DFT results

We ran HSE06 on Pb2Hg2Zn3Te7 (space group R3m, no. 160) and found that its theoretical density is 6.353 g/cm^3, its average distance from each atom to its closest neighbor is 2.799 angstrom, its lattice parameter along the a axis is 4.508 angstrom, its unit-cell edge length c is 84.86 angstrom and its ⟨dNN⟩ (Pb site, 4-fold coordination) is 3.153 angstrom.

When Hf3VC4 (space group Pmmm, no. 47) is calculated with PBEsol+DMFT, the maximum long-time d-shell magnetic moment in the paramagnetic phase is 0.155 μB, the instantaneous d-shell moment (maximum over sites) is 1.739 μB and the quasiparticle mass enhancement is 1.113.

We ran BEEF-vdW on Ta2O5 (space group Pbam, no. 55) and found that its cell volume per atom is 17.5 Å3/atom. Experiment gives Ta2O5 (Pmmm) a volume of 12.73 Å³/atom (diffraction).

When Ca3Ga2O6 (space group I4/mmm, no. 139) is calculated with MACE-MPA-0 (machine-learned potential), the single-crystal elastic constant C44 is 56.26 GPa and the Poisson's ratio νH in the Hill approximation is 0.339.

We ran r2SCAN+SOC on gamma-Nb4N3 and found that its ΔHf is -1.14 eV atom⁻¹.

When BiGaF6 (space group R-3, no. 148) is calculated with PBE0+SOC, the lowest zone-center optical phonon frequency (negative if imaginary) is 76.40 cm^-1.

We ran rev-vdW-DF2 on FePdP (space group P4/nmm, no. 129) (remark: doubtful) and found that its ΔHf is -0.53 eV atom⁻¹.

We ran SOGGA on cubic ReO3 (remark: without LO-TO splitting) and found that its maximum zone-center phonon frequency (no LO-TO splitting) is 728 cm^-1.